Simulation summary

MACE-MPA-0 (machine-learned potential) predicts that a neutral Al vacancy (next to 8 Al, 1 Mo and 3 Ta) in TaMoCuAl8 in Cm (33-atom cell, from the pure elements) has a formation energy of 1.85 eV.

PBEsol predicts that a (010) slab of La₂WN₄ in Fddd (d_slab = 10.6 Å) has an electron affinity of 2.89 eV.

PBEsol gives the (11-20) surface of Hf3O in P6322 (5.5 Å film) a surface energy of 2.47 J/m².

r2SCAN predicts that a (100) slab of IrNi in I4₁/amd (d_slab = 5.4 Å) has a surface energy of 2.88 J/m².

MS1 gives La5Ag2Zn in I4/mcm a density of states within about 0.4 eV of the Fermi level of 1.089 states/eV per atom.

rVV10 gives F substituting for Cl (site 4 of 4) in W2NCl8 in P-1 (1 in 24) a substitution energy of -1.83 eV.

HSE06 gives the (101) surface of Ta8Mo in I4/mmm (12.3 Å film) (remark: doubtful) a density of states within about 0.2 eV of the Fermi level of 0.774 states/eV per atom.

r2SCAN gives a (112̄0) slab of La₂PtPd in R3̄m (d_slab = 6.3 Å) a density of states within about 0.2 eV of the Fermi level of 0.619 states/eV per atom.

HISS gives ZrSSe in Cmc2₁ a theoretical band gap of 1.73 eV. In the lab, ZrSSe (P-3m1) shows a band gap of 1.46 eV (single crystal, n-type, approximate).

rev-vdW-DF2 predicts that a (112̄0) slab of ordered ZnW₀.₅Mo₀.₅N₂ in P6̄m2 (d_slab = 5.8 Å) (remark: doubtful: it includes the strain energy of another functional's geometry) has a surface energy of 2.69 J/m².

optB88-vdW gives Sn_Ga in ordered In₀.₂Ga₀.₄Al₀.₄P in I4̄m2 (on 1 of 6 sublattice sites) (remark: doubtful: it includes the strain energy of another functional's geometry) a substitution energy of 1.75 eV.

HISS predicts that FeNi₂ in Cmcm has a theoretical band gap of 0.00 eV.

EV93 gives a (010) slab of Ba₂CaNbO₆ in C2/m (d_slab = 8.9 Å) a work function of 5.00 eV.

SevenNet-l3i5 (machine-learned potential) gives Au₈Zn₂Sn in C2/m a lowest optical phonon at the zone centre (negative if imaginary) of 26.36 cm⁻¹.

HSEsol predicts that a slab cut parallel to the (001) plane of AuAgIn (thickness of about 9 Å, with substitution of the outermost Au by Sn) has a theoretical band gap of 0.00 eV.

vdW-DF2 predicts that a freestanding sheet of YbOBr in P4/nmm (1-layer) has a cleavage energy of 0.23 J/m².

HSE06 gives SiGe3O8 in P21212 a mean distance from Ge to its 4 nearest neighbours of 1.732 Å.

HSE06+D3(BJ) predicts that neutral C_Cu in Cu₂PtC₆N₈H₆ in P3̄m1 (69 atoms/cell) has a theoretical widest gap near the Fermi level of 3.159 eV, a theoretical gap between filled and empty levels of 3.159 eV, a net spin moment of the cell of 1 μB and a largest spin moment on one atom of 0.651 μB.

optB88-vdW predicts that CrPS₄ in C2/m has a theoretical band gap of 0.67 eV. In the lab, CrPS4 (C2/m) shows an optical gap of 1.4 eV (optical absorption edge).

HSE06 gives a (110) slab of Fr₂ScInCl₆ in Fm3̄m (d_slab = 7.7 Å) a theoretical band gap of 4.62 eV.

r2SCAN predicts that K2PbCr2O8 in R-3m has a theoretical widest gap near the Fermi level of 2.649 eV and a theoretical gap between filled and empty levels of 2.649 eV.

HSE06 gives a (100) slab of ordered GaP₀.₆As₀.₄ in Imm2 (d_slab = 7.8 Å) a surface energy of 0.77 J/m².

PBEsol+D3(BJ) predicts that neutral V_Li (site 1 of 2) in Cs₂Li₃GaO₄ in Ibam (40 atoms/cell) has a net spin moment of the cell of 1 μB and a largest spin moment on one atom of 0.107 μB.

LDA predicts that Ga_V (site 2 of 2) in TaV₂SnS₈ in P2/m (on 1 of 4 sublattice sites) has a density of states within about 0.4 eV of the Fermi level of 0.466 states/eV per atom, a spin polarisation near the Fermi level of 48.95 %, a net spin moment of the cell of 3.237 μB and a largest spin moment on one atom of 1.298 μB.

r2SCAN+SOC predicts that neutral Hᵢ in ordered W₀.₅Mo₀.₅ in P4/nmm (32 atoms/cell) has a density of states within about 0.4 eV of the Fermi level of 0.529 states/eV per atom.

r2SCAN gives a freestanding sheet of ordered Sn₀.₅Ge₀.₅Se in P2₁/c (2-layer) a mean electron effective mass of 0.26 electron masses.

SOGGA predicts that Sb_Si in IrNiSi in F4̄3m (on 1 of 8 sublattice sites) has a substitution energy of 2.36 eV.

PBEsol gives Fe substituting for Pt in TiNb2Pt in P42/mmc (1 in 8) a density of states within about 0.4 eV of the Fermi level of 0.860 states/eV per atom.

PBEsol gives CdGdPd₂ in Fm3̄m a net magnetic moment of 1.78 μB per atom.

r2SCAN predicts that calcite-type FeBO3 in R-3c has a lattice constant a of 4.624 Å and a lattice constant c of 14.45 Å. In the lab, it shows a = 4.626, c = 14.493 Å (rhombohedral calcite structure, single crystal).

HSE06 predicts that neutral V_O (site 8 of 8) in HfSn₃O₈ in Cm (36 atoms/cell) has a mean outward shift of the defect site's first shell of neighbours of 0.010 Å and a largest shift of a host atom of 0.260 Å.

rVV10 predicts that a sheet of PH4Br in P4/nmm (2 layers) has an ionization potential of 7.05 eV.